{"formula": "W2Ru3Ir3", "sg": "Amm2", "xc": "DFT (PBEsol)", "D(E) averaged from about 0.2 eV below to about 0.2 eV above EF [states/eV per atom]": 0.524, "Hill-averaged shear modulus GH [GPa]": 224.8, "E_Hill [GPa]": 560.3, "polycrystalline Poisson's ratio ν (Hill average)": 0.246, "aggregate compressional wave velocity VP [km/s]": 6.018, "S-wave velocity of the polycrystalline material [km/s]": 3.493}
{"formula": "HfTiSi2S8", "sg": "I-4m2", "case": "-1.5% uniaxial strain along [100]", "xc": "rev-vdW-DF2", "calculated energy gap [eV]": 0.91}
{"formula": "B2 CoGa", "sg": "Pm-3m", "case": "+2% uniaxial strain along [001]", "xc": "DFT (PBEsol)", "remark": "without LO-TO splitting", "highest-frequency Γ mode without LO–TO splitting [1/cm]": 246}
{"formula": "ZnV2O6", "sg": "C2, No. 5", "case": "(100)-plane biaxial strain: -1.5%", "xc": "HSE06 hybrid DFT", "calculated energy gap [eV]": 3.96, "experiment": "unstrained ZnV2O6 (C2/m): band gap = 2.09 eV (powder, diffuse reflectance)"}
{"formula": "rock-salt MgSe", "sg": "Fm-3m", "case": "+2.4% uniaxial strain along [001]", "xc": "r2SCAN meta-GGA", "lowest zone-center optical phonon frequency (negative if imaginary) [1/cm]": 130.7, "average ε∞": 5.758, "n∞ (orientational average)": 2.400, "refractive index difference ne − no": 0.016, "experiment": "unstrained MgSe (rock salt, Fm-3m): refractive index = 2.44 (at 589 nm); unstrained MgSe (rock-salt, Fm-3m): electronic permittivity = 5.95"}
{"formula": "Sr2BN2H", "sg": "R-3m", "xc": "DFT (PBEsol)", "V/N [Å³/atom]": 18.1}
{"formula": "Sr2N2Cl", "sg": "C2/c", "xc": "HISS", "D(E) averaged from about 0.2 eV below to about 0.2 eV above EF [states/eV per atom]": 0.126}
{"formula": "Fr2CuCl5", "sg": "P4/mmm, No. 123", "xc": "HSE06 hybrid DFT", "magnetic moment per atom [Bohr magnetons per atom]": 0.12}
{"formula": "Ba2Sb2O5", "sg": "P21/c", "xc": "r2SCAN+D3(BJ)", "average ε∞": 4.569, "n∞ (orientational average)": 2.137}
{"formula": "CuV2O6", "sg": "P-1, No. 2", "case": "under uniaxial strain of +0.5% in the [001] direction", "xc": "MACE-MPA-0+D3(BJ) (machine-learned potential)", "strain energy Es [meV/atom]": 0.054, "uniaxial normal stress (compression negative) [GPa]": 0.261}
{"formula": "K2ThSnS4", "sg": "P2/m", "xc": "WC", "calculated energy gap [eV]": 1.42}
{"formula": "La4Pt2Si5Ge", "sg": "Fmm2, No. 42", "xc": "DFT (PBEsol)", "calculated energy gap [eV]": 0.00}
{"formula": "MgIn", "sg": "P4/mmm", "xc": "r2SCAN meta-GGA", "V/N [Å³/atom]": 22.6, "experiment": "volume = 23.03 Å³/atom (diffraction)"}
{"formula": "SrRuFeGe2", "sg": "F222, No. 22", "xc": "HSE06 hybrid DFT", "calculated energy gap [eV]": 0.00}
{"formula": "Zr3Cu2", "sg": "I4/mmm, No. 139", "xc": "HSE06 hybrid DFT", "remark": "without LO-TO splitting", "highest-frequency Γ mode without LO–TO splitting [1/cm]": 221}
{"formula": "Y2PtGe", "sg": "Amm2", "xc": "PET-OMat-S (machine-learned potential)", "remark": "without LO-TO splitting", "highest-frequency Γ mode without LO–TO splitting [1/cm]": 191}
{"formula": "TlTaF6", "sg": "R-3m, No. 166", "xc": "G0W0+BSE", "exciton binding energy (lowest direct state) [eV]": 2.274, "EX (lowest bright state) [eV]": 7.363, "refractive index at 589 nm including excitonic effects": 1.607}
{"formula": "SrAuZn2Sn", "sg": "I4mm, No. 107", "xc": "r2SCAN meta-GGA", "c-axis resistivity scaling figure of merit (ρ0λ) [10⁻¹⁶ Ω m²]": 14.18}
{"formula": "Ra2YMoO6", "sg": "Fm-3m, No. 225", "case": "(001)-plane biaxial strain: -0.75%", "xc": "r2SCAN meta-GGA", "remark": "without LO-TO splitting", "highest-frequency Γ mode without LO–TO splitting [1/cm]": 763}
{"formula": "In4Al3P7", "sg": "R3m, No. 160", "xc": "optB86b-vdW", "remark": "doubtful: it includes the strain energy of another functional's geometry", "E_form [eV per atom]": -0.36}
{"formula": "LuScZnIn", "sg": "I4/mmm", "case": "+3% biaxial strain in the (110) plane, other dimensions held", "xc": "PET-MAD-S 1.6 (machine-learned potential)", "lowest zone-center optical phonon frequency (negative if imaginary) [1/cm]": 63.59}
{"formula": "TiTaZnC", "sg": "R3m", "xc": "HSE06 hybrid DFT", "D(E) averaged from about 0.2 eV below to about 0.2 eV above EF [states/eV per atom]": 0.453, "average band velocity magnitude at EF [10⁵ m/s]": 4.142}
{"formula": "TiNiCuAl", "sg": "F-43m", "case": "at 12 GPa", "xc": "r2SCAN meta-GGA", "lowest zone-center optical phonon frequency (negative if imaginary) [1/cm]": 157.6}
{"formula": "Ba2N2H", "sg": "C2/c, No. 15", "case": "(001)-plane biaxial strain: -1%", "xc": "SevenNet-0 (machine-learned potential)", "strain energy Es [meV/atom]": 0.787, "mean biaxial stress (tension positive) [GPa]": -0.607}
{"formula": "CdZnSeTe", "sg": "P3m1, No. 156", "case": "(0001)-plane biaxial strain: -3%", "xc": "Stillinger-Weber (force field)", "lowest zone-center optical phonon frequency (negative if imaginary) [1/cm]": 40.60}
{"formula": "CsCd4P2As", "sg": "P4/mmm, No. 123", "xc": "DFT (PBEsol)", "calculated energy gap [eV]": 0.43}
{"formula": "Mn3Co", "sg": "Pmmm", "xc": "DFT (PBEsol)", "remark": "doubtful", "V/N [Å³/atom]": 10.4}
{"formula": "P4SeS", "sg": "P-1, No. 2", "xc": "rVV10", "incompressibility [GPa]": 28}
{"formula": "WMoPt2", "sg": "P4/mmm", "xc": "DFT-LDA", "lowest zone-center optical phonon frequency (negative if imaginary) [1/cm]": 95.86}
{"formula": "TiMoN", "sg": "P31m", "xc": "r2SCAN meta-GGA", "a-axis lattice constant [Å]": 5.120, "lattice parameter c [Å]": 4.768, "ρ [g cm⁻³]": 7.263, "⟨dNN⟩ [Å]": 2.068}
{"formula": "Ag2CdGeSe3Te", "sg": "Cm, No. 8", "case": "+1.6% equibiaxial strain in (010), other strain components zero", "xc": "DFT-LDA", "strain energy Es [meV/atom]": 5.231, "mean biaxial stress (tension positive) [GPa]": 1.982}
{"formula": "GaSbO4", "sg": "F-43m, No. 216", "xc": "WC", "incompressibility [GPa]": 82}